Computed values

HSE06@PBE gives an atomically thin sheet of ZrSSe [P3m1, trigonal] (2-layer stack) a calculated lowest direct bandgap of 2.256 eV. vdW-DF-cx gives a sheet of r-BN [R3m] (4 layers) a calculated lowest direct bandgap of 3.856 eV. As measured, BN (hexagonal (h-BN), P63/mmc) has a smallest direct gap of 6.4 eV (film, 300 K, photocurrent spectroscopy). HSE06@PBE predicts that an atomically thin sheet of PbSn2O3 [P2_1/m, monoclinic] (1L) has a calculated lowest direct bandgap of 3.574 eV. PBE+D3(BJ) predicts that an atomically thin sheet of SnPtS2Se2 [P2/m, monoclinic] (2-layer stack) has a calculated lowest direct bandgap of 1.110 eV. r2SCAN predicts that hydrophilite (calcium dichloride) has a calculated lowest direct bandgap of 6.063 eV. Experiment gives it a band gap of 10.5 eV (single crystal, XPS and quantum yield). HSE06@PBE gives a (0001)-oriented surface of corundum-type diindium trioxide [R-3c, rhombohedral] (9.7 Å slab) a calculated lowest direct bandgap of 2.812 eV. Experimentally, bulk In2O3 (bixbyite, Ia-3) has a band gap of 2.9 eV (direct). PBE0 gives the (100) surface of NaScZn4N4 [P2/m] (5.8 Å film) a calculated lowest direct bandgap of 2.549 eV. r2SCAN+D3(BJ) predicts that an atomically thin sheet of BiSbSe3 [R3m, rhombohedral] (2-layer stack) has a calculated lowest direct bandgap of 0.660 eV. TPSS predicts that a (100)-oriented surface of Ga2Al3P2As3 [Imm2, orthorhombic] (5.9 Å slab) has a calculated lowest direct bandgap of 0.614 eV. HSE06 gives a (001)-oriented surface of rock-salt stannous selenide (8.9 Å slab) (remark: doubtful: the step to a band edge, which was taken from another method's bands, may not hold here) a calculated lowest direct bandgap of 0.635 eV. In the lab, bulk SnSe (Pnma) shows a smallest direct gap of 1.3 eV. HSE06@PBE gives the (001) surface of orthorhombic InS [Pnnm] (3.9 Å film) a calculated lowest direct bandgap of 2.220 eV. Experiment gives bulk InS (Pnnm) a smallest direct gap of 2.44 eV (single crystal, 300 K, optical measurements). HSEsol predicts that the (010) surface of TiPtSi [Pnma] (3.8 Å film) has a calculated lowest direct bandgap of 0.213 eV. HSE06@PBE gives TlNaF2 [R-3m, rhombohedral] a calculated lowest direct bandgap of 3.720 eV. HSE06+D3(BJ) gives a (110)-oriented surface of zinc-blende tin monocarbide (d_slab = 5.3 Å, hydrogen termination) a calculated lowest direct bandgap of 3.362 eV. LDA gives a (110)-oriented surface of zinc-blende cadmium(II) telluride (7.0 Å slab) a calculated lowest direct bandgap of 1.481 eV. Experimentally, bulk CdTe (F-43m) has a band gap of 1.45 eV (bulk). HSE03 gives a (11-20)-oriented surface of PbCdSSe [R3m, rhombohedral] (4.1 Å slab) a calculated lowest direct bandgap of 2.815 eV.